Calculated properties

| Compound | Symmetry | System | Method | Remark | Result | lab value |
|---|---|---|---|---|---|---|
| tetragonal SrAl₂Se₄ | I422 | - | PET-OMat-S+D3(BJ) (machine-learned potential) | - | formation energy -1.24 eV/atom | - |
| cubic TiZrZn₂ | Fm-3m | - | MACE-MPA-0 (machine-learned potential) | - | bulk modulus 100 GPa | - |
| K2H6GeO6 | R-3 | - | DFT-PBEsol | - | lowest optical phonon at the zone centre (negative if imaginary) 96.23 cm⁻¹; mean electronic relative permittivity 2.809; long-wavelength refractive index (mean over directions) 1.676; birefringence (extraordinary less ordinary index) 0.026 | - |
| orthorhombic HfZn₂Ga | F222 | - | r2SCAN+SOC | doubtful: the cell and its end members may not have kept one structure | energy of mixing from HfGa3 and HfZn3 in the I4/mmm structure 84.46 meV/atom | - |
| rhombohedral Sc₂InAlN₄ | R-3m | uniaxial ε_[0001] = +2%, ε_⊥ = 0 | DFT-HSE06 | - | calculated smallest direct gap 3.323 eV | - |
| cubic Pt₂CuAl | Fm-3m | - | DFT-r2SCAN | - | density 14.49 g/cm³; mean distance to the nearest neighbour 2.615 Å; lattice constant a 6.040 Å; shortest distance from Pt to another atom 2.615 Å | - |
| hexagonal SrCd₂Al₃ | P6/mmm | - | PET-OMAD-S (machine-learned potential) | - | shear modulus (Hill average) 24.02 GPa; Young's modulus (Hill average) 62.74 GPa; elastic constant C11 80.75 GPa; elastic constant C12 28.83 GPa; elastic constant C13 43.82 GPa; elastic constant C33 99.17 GPa | - |
| monoclinic Li₄TiSnO₆ | C2/m | - | DFT-PBEsol | doubtful | mean electron effective mass 0.91 m_e | - |
| rhombohedral InGaP₂ | R3m | - | GFN1-xTB (tight binding) | without LO-TO splitting | highest zone-center phonon frequency 369 cm-1 | InGaP2 (alloy, F-43m): highest zone-centre phonon 372 cm⁻¹ (infrared transmission) |
| tetragonal Ge | P4₃2₁2 | (001) plane strained biaxially by -1.5% | GFN1-xTB (tight binding) | - | energy relative to the unstrained cell 4.659 meV/atom; mean in-plane stress, positive in tension -2.267 GPa | - |
| trigonal Pb₄Ge₃Sn | P3m1 | - | DFT-PBEsol | - | formation energy 0.30 eV/atom | - |
| monoclinic CdHgSeS | Cc | - | DFT-r2SCAN | - | hole mass (harmonic mean over directions) 0.129 m_e; highest zone-centre vibration of the computed cell 272.0 cm⁻¹; energy of mixing from CdHgSe2 and CdHgS2 in the I-42d structure 2.587 meV/atom | - |
| γ-TiCu | P4/nmm | +2.4% biaxial strain parallel to (100), zero out-of-plane strain | GAM | without LO-TO splitting | highest zone-center phonon frequency 294 cm-1 | - |
| Sc2AlN3 | Immm | at 5 GPa | AM05 | - | calculated smallest direct gap 1.474 eV | - |
| hexagonal Sc₂HfO | P6₃/mmc | - | DFT-r2SCAN | - | phonon-limited resistivity at 300 K 83.2 μΩ cm | - |
| trigonal Cu₂ZrP₂ | P-3m1 | - | DFT-r2SCAN | - | density 6.042 g/cm³; mean distance to the nearest neighbour 2.374 Å; lattice constant a 3.800 Å; lattice constant c 6.158 Å; mean distance from the Zr site to its 6 nearest neighbours 2.686 Å | - |
| AlNiPt2 | P4/mmm | - | DFT (LDA) | - | density of states within about 0.4 eV of the Fermi level 0.814 states/eV per atom; largest spin moment on one atom 0.000 μB | - |
| monoclinic CsBeBrCl₂ | Cc | under uniaxial strain of +1.2% in the [100] direction | MVS | - | calculated band gap 6.50 eV | - |
| cubic Sc₃GeO | Pm-3m | - | vdW-DF3-opt2 | without LO-TO splitting | highest zone-center phonon frequency 528 cm-1 | - |
| orthorhombic TaNb₂Al₉ | Fmmm | - | OFR2 | - | formation energy -0.42 eV/atom | - |
| Cs2PbZn2S4 | C2/m | - | BLYP | doubtful: it includes the strain energy of another functional's geometry | formation energy -0.87 eV/atom | - |
| InBi | P4/nmm | +0.75% shear strain between [100] and [001] | HSEsol | without LO-TO splitting | highest zone-center phonon frequency 132 cm-1 | - |
| trigonal InNiVBr₆ | P312 | - | HISS | not the ground state | volume 27.0 Å³/atom | - |
| cubic Ti₂GaAl | Fm-3m | fixed Sc₂GaAl cell | DFT (LDA) | - | calculated band gap 0.00 eV | - |